At the DFT-PBEsol level, rutile-type RuO2 (uniaxial [001] strain of -1%) shows a volume of 10.3 Å³ per atom. Experimentally, unstrained RuO2 (P42/mnm) has a volume of 10.46 Å³/atom (diffraction).
At the WC level, perovskite MgKF3 [No. 221] shows a volume of 12.7 Å³ per atom. When it is measured, the volume is 12.70 Å³/atom (diffraction).
At the DFT-PBEsol level, AlBN2 [No. 156] (biaxially strained by -2.4% in the (10-10) plane) shows a volume of 8.0 Å³ per atom.
At the DFT-PBEsol level, WMo2Pt [P4/mmm] shows a volume of 15.2 Å³ per atom.
At the DFT-r2SCAN level, ordered AlAs0.5Sb0.5 [No. 115] (at a pressure of 4 GPa) shows a volume of 24.6 Å³ per atom.
According to DFT-PBEsol, Al2MoHf3N2 [No. 156] has a volume of 14.8 Å³ per atom.
According to DFT-PBEsol, LiNi2Sn [Fm-3m] has a volume of 13.0 Å³ per atom. When it is measured, the volume is 13.25 Å³/atom (diffraction).
According to DFT (LDA), PbZnY [No. 216] has a volume of 23.4 Å³ per atom.
According to PBE+D4, GaBAs2 [No. 160] (biaxially strained by -0.75% in the (0001) plane) has a volume of 17.9 Å³ per atom.
At the DFT (LDA) level, Ti4C3N [No. 221] shows a volume of 9.5 Å³ per atom.
At the DFT-r2SCAN level, cubic ZnSe (uniaxial [111] strain of -1%) shows a volume of 22.6 Å³ per atom. When unstrained ZnSe (F-43m) is measured, the volume is 22.76 Å³/atom (diffraction).
At the DFT-PBEsol level, AuPd2Sn [P-6m2] (remark: doubtful: it relaxed to a cell whose proportions differ from the given one's by over 8%) shows a volume of 17.3 Å³ per atom.
At the DFT-PBEsol level, ordered InSb0.25P0.75 [No. 215] shows a volume of 27.6 Å³ per atom.
According to DFT (LDA), 2H-InCuO2 (at a pressure of 8 GPa) has a volume of 12.6 Å³ per atom. In experiments on InCuO2 (R-3m) at ambient pressure, the volume is 13.60 Å³/atom (diffraction).
At the PET-OMat-S+D3(BJ) (machine-learned potential) level, zinc-blende InP shows a volume of 25.6 Å³ per atom. Experimentally, it has a volume of 25.27 Å³/atom (diffraction).
According to PET-OMAD-S (machine-learned potential), half-Heusler CoTiSb has a volume of 16.4 Å³ per atom.
According to BLYP, hexagonal TiB2 has a volume of 8.9 Å³ per atom. When TiB2 (P6/mmm) is measured, the volume is 8.55 Å³/atom (diffraction).
At the MS2 level, RbO3Cl [No. 160] shows a volume of 17.9 Å³ per atom. In the lab, RbO3Cl (R3m) shows a volume of 17.51 Å³/atom (diffraction).
At the DFT-r2SCAN level, B3 AlP (uniaxial [111] strain of +1%) shows a volume of 20.6 Å³ per atom.
At the DFT (LDA) level, Cs2GeF6 [No. 225] shows a volume of 18.1 Å³ per atom. When it is measured, the volume is 20.18 Å³/atom (diffraction).
According to DFT-r2SCAN, A15 IrV3 has a volume of 13.4 Å³ per atom. As measured, IrV3 (Pm-3n) has a volume of 13.70 Å³/atom (diffraction).
At the PET-OMAD-S (machine-learned potential) level, AlBP2 [No. 115] shows a volume of 15.7 Å³ per atom.
At the PBE+D3(BJ) level, AlGaP2 [P-4m2] shows a volume of 20.5 Å³ per atom.
According to DFT-PBEsol, hcp Li [P63/mmc] has a volume of 20.2 Å³ per atom. Experiment gives it a volume of 21.34 Å³/atom (78 K, diffraction).